Calculated properties

r2SCAN+rVV10 run on triclinic TlGaSn2Se6 (P1) finished: volume = 29.2 Å³/atom
a learned potential, which relaxed it where DFT didn't run on monoclinic Ca2OF2 (C2/m) finished: volume, as a learned potential alone relaxes it = 14.06 Å³ per atom, formation energy, as a learned potential alone relaxes it = -3.804 eV per atom, energy above rivals, as a learned potential alone relaxes it = 73 meV per atom
r²SCAN run on PrPd2Sn (Fm-3m) finished: energy above competing phases = 85 meV/atom, states at Fermi level = 0.67 per eV per atom
DD-RSH-CAM with spin-orbit coupling run on trigonal SrLa4Ti4O15 (P321) finished: computed excess of the least direct gap over the band gap by DD-RSH-CAM = 0.02 eV
r2SCAN+rVV10 run on RaSnS2 (P-1) finished: computed band gap = 1.64 eV
GGA-PBEsol run on LaScS2 (R-3m) finished: logarithmic mean energy of the phonons that couple = 18.7 meV, London penetration depth without defects = 42 nm, coherence length without defects = 6602 nm, product of λ and the phonons' mean square energy = 169 meV²
r²SCAN run on orthorhombic AgBr (Cmcm) (remark: without LO-TO splitting) finished: highest zone-center phonon = 125 cm-1 [experimental value: AgBr (Fm-3m): highest zone-centre phonon 79 cm⁻¹ (290 K, far-infrared reflection)]
a fit to the RPA's screening (on r2SCAN's bands) run on tetragonal Cs2Al[B(OH)4](OH)4 (P-4) finished: inverse range of the screening = 1.33 Å⁻¹
r2SCAN+rVV10 run on tetragonal Lu4ReTe2 (I4/mcm), wavelength: 633, thickness: 10 finished: least plasma energy over polarisations = 0.88 eV, ratio of the second-greatest to the greatest of the three principal plasma energies = 0.22, reflectance at 633 nm = 42 %, plasmonic quality −ε1/ε2 at 633 nm = 0.00, lightness L* = 69, redness a* = 5
r²SCAN run on cubic Cs2RbAlCl6 (Fm-3m) finished: density = 3.08 g/cm³, energy above competing phases = 22 meV/atom, cohesive energy = 3.48 eV/atom
r2SCAN+rVV10 run on orthorhombic SnBrCl (Pnma) finished: energy above competing phases = 24 meV/atom
r²SCAN run on orthorhombic LaSiH (Cmcm) finished: logarithmic mean energy of the phonons that couple in r2SCAN = 26.0 meV, product of λ and the phonons' mean square energy in r2SCAN = 544 meV²